Calculated properties

InBPSb (space group P3m1), (11-20) surface, 5.9 Å film by HSE06@PBE => E_vac − E_CBM 4.41 eV
tin germanide (SnGe) (space group F4̄3m, No. 216), (110) slab, 4.3 Å slab, dangling bonds saturated with H by PBE+D3(BJ) => E_vac − E_CBM 3.35 eV
BiSbSeTe2, neutral Te-on-Se antisite in a sheet, 35-atom cell by PBEsol (remark: doubtful) => E_vac − E_CBM 3.64 eV
Li4NF (space group I41/a), (001) surface, 4.9 Å film by PBEsol+D3 => E_vac − E_CBM 1.15 eV
Al₅AsP₄ (space group I4̄, No. 82), (100) slab, 4.4 Å thick layer by HSE06 => E_vac − E_CBM 4.48 eV
O₂Si (space group Cc, No. 9), (010) slab, 13.1 Å thick layer by r²SCAN => E_vac − E_CBM 4.31 eV; vs experimental value: O2Si (amorphous): electron affinity 0.9 eV (298 K)
titanium palladium silicide (TiPdSi) (space group F4̄3m, No. 216), (110) slab, 8.2 Å thick layer by HSE03 (remark: doubtful: the step to a band edge, which was taken from another method's bands, may not hold here) => E_vac − E_CBM 3.86 eV
bismuth telluride (Bi₂Te₃) (space group R3̄m, No. 166), two-dimensional structure, 2-layer-thick film by optB88-vdW => E_vac − E_CBM 4.67 eV; vs experimental value: Bi2Te3 (R-3m): electron affinity 5.2 eV
MoSeTe (space group P-3m1), sheet, 2 layers by PBE+D3(BJ) => E_vac − E_CBM 3.54 eV
AsIr₂S₂Sb (space group P2₁, No. 4), (001) slab, 17.7 Å thick layer by PBEsol => E_vac − E_CBM 4.59 eV
HfO2 (space group Pca21), (100) surface, 5.3 Å film by PW91 => E_vac − E_CBM 3.06 eV; vs experimental value: HfO2 (phase not stated): electron affinity 2.5 eV
tetragonal O₂Zr, (100) slab, 9.1 Å thick layer by WC => E_vac − E_CBM 2.17 eV; vs experimental value: O2Zr (phase not stated): electron affinity 2.07 eV
HfVO4 (space group Cmmm), (100) surface, 6.5 Å film by PBEsol => E_vac − E_CBM 5.78 eV
HfGeO4 (space group Cmmm), (100) surface, 9.8 Å film by HSE06@PBE => E_vac − E_CBM 6.54 eV
SnSiGe2 (space group Pmn21), (100) surface, 8.2 Å film, hydrogen-capped by r²SCAN => E_vac − E_CBM 3.32 eV
TiSiO4 (space group Cmmm), (010) surface, 9.4 Å film by LDA => E_vac − E_CBM 7.07 eV
Cl₆Cs₂Ge (space group Fm3̄m, No. 225), (111) slab, 11.4 Å thick layer by LAK => E_vac − E_CBM 4.02 eV
beta-AlGaO₃ (space group C2/m, No. 12), (100) slab, 5.9 Å thick layer by PBE => E_vac − E_CBM 3.88 eV
zinc oxide (ZnO), (101̄0) slab, 8.5 Å thick layer by LDA => E_vac − E_CBM 5.22 eV; vs experimental value: electron affinity 4.6 eV ((10-10) face)
sodium magnesium arsenide (NaMgAs) (space group P4/nmm, No. 129), (001) slab, 14.4 Å thick layer by PBEsol => E_vac − E_CBM 2.06 eV
ZrSiO4 (space group I41/amd), (110) surface, 4.7 Å film by PBE => E_vac − E_CBM 3.88 eV
ZrNCl (space group R-3m), sheet, 2 layers by r2SCAN+rVV10 => E_vac − E_CBM 4.74 eV
orthorhombic F₂Sn, (001) slab, 12.4 Å thick layer by HSE06@PBE (remark: doubtful: the cells may differ in a second way, such as a distortion that only some of them made, so their differences needn't come from the stated change) => E_vac − E_CBM 1.99 eV
cadmium zinc chloride (CdZnCl₄) (space group C2/m, No. 12), two-dimensional structure, 2-layer-thick film by r²SCAN => E_vac − E_CBM 3.65 eV